Formula & Symmetry & System & Theory & Remark & Result & observed \\
\hline
HfZrTi$_2$O$_8$ & P2, monoclinic & - & SCAN & doubtful: it includes the strain energy of another functional's geometry & energy of mixing from ZrTiO4 and HfTiO4 in the P2/c structure -0.065 meV/atom & - \\
CdTeMoO$_6$ & P-42$_1$m, tetragonal & isolated sheet, 1 layer & rev-vdW-DF2 & - & electron affinity 5.03 eV & - \\
Sc2Te3 & R-3m & sheet, 1 layer & PBE+D3(BJ) & - & mean distance to the nearest neighbour 2.864 Å; height between the outermost atoms 6.904 Å; lattice constant a 4.078 Å & - \\
Sc$_4$InN$_5$ & Immm, orthorhombic & neutral native N interstitial, 30-atom cell, from the pure elements & DFT-PBE & - & defect formation energy 3.52 eV & - \\
GeC & P-6m2, hexagonal & isolated sheet, 1 layer & rev-vdW-DF2 & - & calculated smallest direct gap 2.035 eV & - \\
rutile GeO2 & P42/mnm & - & DFT-r2SCAN & doubtful: it includes the strain energy of another functional's geometry & energy of formation -1.86 eV per atom & formation enthalpy = -580.1 kJ/mol (298.15 K) \\
Ge2C3Si3 & P3m1 & - & DFT-PBE & - & density of states within about 0.4 eV of the Fermi level 0.145 states/eV per atom & - \\
Nb$_4$InC$_3$ & P6$_3$/mmc, hexagonal & Zn-on-In substitution, 16.7% Zn & DFT-PBEsol & - & density of states within about 0.4 eV of the Fermi level 0.246 states/eV per atom & - \\
Mn$_2$CdSi(110) slab & P4/mmm, tetragonal & 7.7 Å film & DFT-PBEsol & - & net moment 1.24 μB per atom & - \\
CsI & Fm-3m & (110) surface, 5.4 Å film & SCAN & - & ionization potential 5.61 eV & CsI (Pm-3m): ionisation energy = 6.45 eV (photoelectric threshold) \\
Nb$_3$Sn & - & (111) surface slab, about 7 Å thick & rVV10 & - & density of states within about 0.2 eV of the Fermi level 1.282 states/eV per atom & - \\
Sn$_2$BiSb$_3$Te$_8$ & Pm, monoclinic & isolated sheet, 1 layer & DFT (LDA) & - & energy of formation -0.13 eV per atom & - \\
IrPt$_2$Al$_4$ & Cm, monoclinic & - & DFT (LDA) & doubtful: it includes the strain energy of another functional's geometry & energy of mixing from Ir3Al4 and Pt3Al4 in the C2/m structure 7.342 meV/atom & - \\
Rb$_2$S & - & (111) surface slab, about 9 Å thick, with Na for the outermost Rb & PBEsol+SOC & - & electron affinity 2.53 eV & - \\
TiCrN2 & P4/mmm & neutral N vacancy (next to 2 Cr and 4 Ti), 32-atom cell, from the pure elements & PET-OMat-S (machine-learned potential) & - & defect formation energy 1.78 eV & - \\
zinc blende InSb & - & As-on-Sb substitution, 1 in 16 & DFT-PBEsol & doubtful & substitution energy -0.14 eV & - \\